Task: estimate the r²SCAN+rVV10 result for AlGa₂As₃ (space group P3m1, no. 156).
Answer: volume 22.6 Å³/atom

Q: What does rev-vdW-DF2 give for BN (space group Fmm2, no. 42) (P = 3 GPa)?
A: The volume is 8.4 Å³/atom.
Measurements on BN (F-43m) at ambient pressure find a volume of 5.91 Å³/atom (diffraction).

Q: What does GGA-PBE give for Ru₂ReYSi₂ (space group Cmmm, no. 65) (-1% [100] uniaxial strain)?
A: The volume is 16.3 Å³/atom.

Q: What does GGA-PBE give for B₂Te₅ (space group I4/m, no. 87)?
A: The volume is 27.8 Å³/atom.

Task: estimate the GGA-PBE result for ordered Cd₀.₅Zn₀.₅Te (space group R3m, no. 160) ((0001) in-plane biaxial strain of -1.2%).
Answer: volume 32.3 Å³/atom

Task: estimate the LDA result for HgCdSeTe (space group R3m, no. 160) (-0.5% [0001] uniaxial strain).
Answer: volume 30.7 Å³/atom

Task: estimate the GGA-PBEsol result for Bi₂Ir₂Ba (space group I4/mmm, no. 139).
Answer: volume 25.5 Å³/atom

Task: estimate the r²SCAN result for α-MnS (remark: not the ground state).
Answer: volume 17.8 Å³/atom
Experiment gives MnS (Fm-3m) a volume of 17.82 Å³/atom (diffraction).